{"compound": "V2CaO6", "space_group": "C2/m, no. 12", "method": "HSEsol", "static dielectric constant": 9.7, "experiment": "static permittivity 10.2 (ceramic, microwave frequency)"}
{"compound": "fluorite CdF2", "space_group": "Fm-3m", "method": "BLYP", "static dielectric constant": 10.3, "experiment": "static permittivity 8.33 (300 K, at 0.1-10 MHz)"}
{"compound": "zinc-blende ZnS", "space_group": "F-43m", "method": "B3LYP", "static dielectric constant": 8.9, "experiment": "static permittivity 8.9 (300 K, oscillator fit to infrared reflectivity)"}
{"compound": "BaDy2CuO5", "space_group": "Pnma", "method": "DFT-PBEsol", "static dielectric constant": 21.1, "experiment": "static permittivity 14.9 (ceramic, microwave frequency)"}
{"compound": "rock-salt LiBr", "space_group": "Fm-3m", "method": "revPBE+D3", "static dielectric constant": 10.6, "experiment": "static permittivity 13.2 (single crystal, 293 K, at 1 kHz)"}
{"compound": "t-ZrO2", "method": "r2SCAN+rVV10", "static dielectric constant": 48.2, "experiment": "static permittivity 26 (tetragonal, ceramic, 298 K, at 100 kHz)"}
{"compound": "zinc-blende GaP", "space_group": "F-43m", "method": "PBE0", "static dielectric constant": 10.8, "experiment": "static permittivity 11.1 (zincblende, 298 K)"}
{"compound": "CdCl2-type NiCl2", "space_group": "R-3m", "method": "BLYP", "remark": "it relaxed far from the starting structure", "static dielectric constant": 4.2}
{"compound": "Ta2ZnO6", "space_group": "P42/mnm, no. 136", "method": "r2SCAN+D3", "static dielectric constant": 37.8, "experiment": "Ta2ZnO6 (Pbcn): static permittivity 38 (ceramic, 298 K)"}
{"compound": "BiSbTeSe2", "space_group": "R3m, no. 160", "method": "r2SCAN+rVV10", "static dielectric constant": 76.5, "experiment": "BiSbTeSe2 (alloy, R-3m): static permittivity 200 (in the basal plane, Drude-Lorentz fit of far-infrared reflectivity)"}
{"compound": "double perovskite TiMgLa2O6", "method": "DFT-HSE06", "static dielectric constant": 30.4, "experiment": "static permittivity 27 (ceramic, microwave frequency, sol-gel)"}
{"compound": "B1 SrSe", "method": "DFT-PBEsol", "static dielectric constant": 11.5, "experiment": "static permittivity 8.5"}
{"compound": "KTiO5As", "space_group": "Pna21, no. 33", "method": "DFT-PBE", "static dielectric constant": 19.2, "experiment": "static permittivity 18"}
{"compound": "rock-salt RbBr", "space_group": "Fm-3m, no. 225", "method": "r2SCAN+D4", "static dielectric constant": 4.7, "experiment": "static permittivity 5 (at 2 MHz)"}
{"compound": "LiH", "space_group": "Fm-3m", "method": "DFT-r2SCAN", "static dielectric constant": 12.8, "experiment": "static permittivity 13.2 (298 K, lithium-6 isotope)"}
{"compound": "spinel Cr2CoO4", "method": "PBE0", "static dielectric constant": 9.8}
{"compound": "CuBaB2O5", "space_group": "C2, no. 5", "method": "HSEsol", "static dielectric constant": 7.7, "experiment": "static permittivity 7.3 (ceramic, microwave frequency)"}
{"compound": "FeHoO3 perovskite", "method": "HSE06+D3", "static dielectric constant": 23.6}
{"compound": "BaSi2O5", "space_group": "Pnma", "method": "B3LYP", "static dielectric constant": 8.2, "experiment": "static permittivity 6.7 (polycrystal, 92% dense, Hakki-Coleman resonator)"}
{"compound": "wurtzite ZnO", "space_group": "P63mc, no. 186", "method": "PBE0", "static dielectric constant": 8.4, "experiment": "static permittivity 8.84 (compressional-mode transducer orientation)"}
{"compound": "orthorhombic AlSmO3", "method": "HSEsol", "static dielectric constant": 17.9, "experiment": "static permittivity 19"}
{"compound": "double perovskite NbAlCa2O6", "method": "PBE+D3", "static dielectric constant": 24.4, "experiment": "static permittivity 27 (ceramic, at 7.02 GHz)"}
{"compound": "BeAl2O4", "space_group": "Pnma", "method": "DFT-r2SCAN", "static dielectric constant": 8.8, "experiment": "static permittivity 8.93 (chrysoberyl)"}
{"compound": "eulytine (Bi4Si3O12)", "method": "r2SCANh", "static dielectric constant": 15.0, "experiment": "static permittivity 13.7 (single crystal, dielectric measurement versus frequency)"}